Simulation summary

At the MS2 level, HfVB4 [Immm] shows a density of states within about 0.4 eV of the Fermi level of 0.346 states/eV per atom.

According to DFT-LDA, the neutral Ti vacancy (VTi) (next to 3 C) in Ti₄In₂CN [P-3m1] (32-atom supercell, referenced to the pure elements) (remark: doubtful: it includes the strain energy of another functional's geometry) has a formation energy of 5.36 eV.

At the PET-OMat-S (machine-learned potential) level, SnGeSiN₄ [P2₁/m] shows a volume of 13.3 Å³ per atom.

At the WC level, ZrNbBSi [R3m] shows a computed band gap of 0.00 eV.

At the PW91+U level, calcium manganese oxide (Ca₂Mn₃O₈) [C2/m] shows a largest spin moment on one atom of 3.037 μB. When Ca2Mn3O8 (C2/m) is measured, the ordered moment is 2.5 μB (for Mn, 4 K, neutron powder diffraction).

At the GGA-PBE level, a (001) slab of Co₃Cu₂ intermetallic [C2/m] (film thickness 7.9 Å) shows a magnetic moment of 0.99 μB per atom.

According to DFT-LDA, an ultrathin sheet of WMo₂S₂Se₄ has an electron affinity of 4.21 eV.

At the DFT-LDA level, the hexagonal close-packed Ru(0001) surface (film thickness 8.6 Å) shows a surface energy of 3.22 J/m².